First-principles data

DFT-r2SCAN run on Hf3ZrCN3 (Pm-3m), +1.6% biaxial strain in the (110) plane finished: electronic density of states near the Fermi level (within about 0.2 eV) = 0.276 states/eV per atom, E_strained − E_unstrained = 10.64 meV per atom, mean in-plane stress σ∥ (positive = tensile) = 8.657 GPa
PET-MAD-S 1.6 (machine-learned potential) run on KLiCdTe2 (P3m1) finished: compression modulus = 24 GPa
DFT (LDA) run on Sr2Ir3Ag (R-3m) finished: electronic density of states near the Fermi level (within about 0.2 eV) = 1.022 states/eV per atom
DFT-PBEsol run on SrZn2MgGa (I4mm) finished: ρλ product along [001] = 13.87 10⁻¹⁶ Ω m²
SevenNet-0 (machine-learned potential) run on ordered Ta0.25Nb0.75CoGe (P-43m) finished: compression modulus = 152 GPa
DFT-PBEsol run on Nb3Co (Pm-3n) finished: VRH Poisson's ratio = 0.314, polycrystalline longitudinal sound velocity = 6.050 km s⁻¹, vt (polycrystal) = 3.149 km s⁻¹, θD^el = 418.0 K
DFT-r2SCAN run on CaSe2 (I4/mcm) finished: lattice parameter a = 6.267 Å, c-axis lattice parameter = 7.531 Å, ρ = 4.446 g/cm³, average nearest-neighbour interatomic distance = 2.627 Å
rVV10 run on MoVS2Se2 (P3m1), at 4 GPa (remark: without LO-TO splitting) finished: highest optical phonon frequency at Γ = 414 cm^-1
DFT-HSE06 run on InRh2NiC (P4/mmm) finished: electronic density of states near the Fermi level (within about 0.2 eV) = 0.269 states/eV per atom, isotropic shear modulus μ (Hill approximation) = 74.07 GPa, polycrystalline Young's modulus (Hill) = 200.7 GPa, C11 = 408.7 GPa, C12 = 168.2 GPa, C13 = 153.8 GPa
DSH run on ordered Ga0.5Al0.5BN2 (R3m), -0.5% biaxial strain in the (0001) plane finished: calculated lowest direct bandgap = 5.711 eV
rVV10 run on TaWS3Te (P3m1) finished: average volume per atom = 21.0 Å³/atom
DFT-PBEsol run on chalcopyrite CuGaS2 (I-42d), -3% uniaxial strain along [110], other dimensions held (remark: without LO-TO splitting) finished: highest optical phonon frequency at Γ = 374 cm^-1 [experiment: unstrained CuGaS2 (chalcopyrite, I-42d): highest zone-centre phonon 372 cm⁻¹ (Raman spectroscopy)]
DD-PBE0 run on Li2TiF6 (lithium hexafluorotitanate) (P-31m), on the lattice of Li2HfF6 finished: calculated energy gap = 9.32 eV
DFT-r2SCAN run on Cs2Li2ThO4 (C2/m), on the lattice of Rb2Li2ThO4 finished: lowest zone-center optical phonon frequency (negative if imaginary) = 41.95 cm^-1, direction-averaged optical dielectric constant = 3.458, long-wavelength refractive index n∞ averaged over polarisation directions = 1.859
DFT-HSE06 run on Li3Ag2AuF6 (C2/m) finished: calculated energy gap = 3.32 eV
HISS run on Ta2W3Mo4 (P-3m1) (remark: doubtful) finished: electronic density of states near the Fermi level (within about 0.2 eV) = 0.271 states/eV per atom